At the DFT-PBE level, WRe (Pm-3m) shows a calculated Eg of 0.00 eV.

At the DFT-HSE06 level, CsAgTe (P6_3/mmc) shows a calculated Eg of 1.47 eV.

At the r2SCAN0 level, KPF6 (R-3) shows a calculated Eg of 11.67 eV.

At the r2SCANh level, LiBeB3N4 (R3m) shows a calculated Eg of 4.88 eV.

At the HSE06+D3 level, RuO(SeO3) (C2/m) shows a calculated Eg of 2.22 eV.

At the DFT-HSE06 level, K2TiTeO6 (P4mm) shows a calculated Eg of 2.61 eV.

At the DFT-HSE06 level, BaAg2PbS3 (R-3m) shows a calculated Eg of 1.38 eV.

At the DFT-HSE06 level, CsInBiSb (C2/m) shows a calculated Eg of 0.33 eV.

According to DFT-r2SCAN, LiMoF4 (P2/c) has a calculated Eg of 2.14 eV.

At the DFT-r2SCAN level, BaSrF4 (P21/c) shows a calculated Eg of 7.19 eV.

At the r2SCAN+rVV10 level, Ba6PtI10 (P-1) shows a calculated Eg of 2.34 eV.

At the DFT-HSE06 level, AlSb2Te2BrCl4 (C2/c) shows a calculated Eg of 1.16 eV.

According to DFT-HSE06, SrCa2TeO6 (P2_1) has a calculated Eg of 5.40 eV.

According to DFT-HSE06, AuTeI (P2_1/c) has a calculated Eg of 0.98 eV. In experiments on it, the optical gap is 0.9 eV (approximate value, spectral reflectance).

According to DFT-HSE06, CsBaI3 (Pnma) has a calculated Eg of 4.53 eV.

At the DFT-HSE06 level, K2CuN (Pnma) shows a calculated Eg of 1.27 eV.

At the r2SCAN+U level, Fe2OF4 (I222) shows a calculated Eg of 3.87 eV.

At the DFT-r2SCAN level, Ti4NbAlTe2 (C2/m) shows a calculated Eg of 0.00 eV.

According to DFT-r2SCAN, RbAcTi2O6 (C222_1) has a calculated Eg of 2.68 eV.

According to DFT-HSE06, AlPO4 (I-4) has a calculated Eg of 7.66 eV. Experimentally, AlPO4 (phase not stated) has an optical gap of 8.1 eV.

According to DFT-HSE06, Zr2SeS3 (P-3m1) has a calculated Eg of 1.34 eV.

At the an optimally tuned hybrid level, KF·2H2O (Pmc2_1) shows a calculated Eg of 10.64 eV.

According to r2SCANh, AgCuS (Pbcm) has a calculated Eg of 1.49 eV. In the lab, AgCuS (room-temperature orthorhombic (beta), Cmc21) shows a band gap of 0.9 eV (optical diffuse reflectance).

According to DFT-HSE06, Li2SO4 (Cmcm) has a calculated Eg of 8.31 eV.

According to DFT-r2SCAN, Sm(SeO3)F (P21/m) (remark: 4f levels left out) has a calculated Eg of 4.50 eV.

At the HSEsol level, MgTe (Pm-3n) shows a calculated Eg of 2.99 eV. Experimentally, MgTe (F-43m) has a band gap of 3.6 eV.

At the DFT-HSE06 level, BaCu2TiS4 (P2) shows a calculated Eg of 2.25 eV.

According to DFT-r2SCAN, TiNb2Fe3C (I4_1/amd) has a calculated Eg of 0.00 eV.

At the DFT-HSE06 level, AcPdSb (F-43m) shows a calculated Eg of 0.63 eV.

At the DFT-HSE06 level, Cs2PaF7 (Cmme) shows a calculated Eg of 6.56 eV.

At the DFT-r2SCAN level, Mg3TeS2 (P4_2/mnm) shows a calculated Eg of 3.26 eV.

According to DFT-r2SCAN, NaLi4AuO4 (C2/m) has a calculated Eg of 2.41 eV.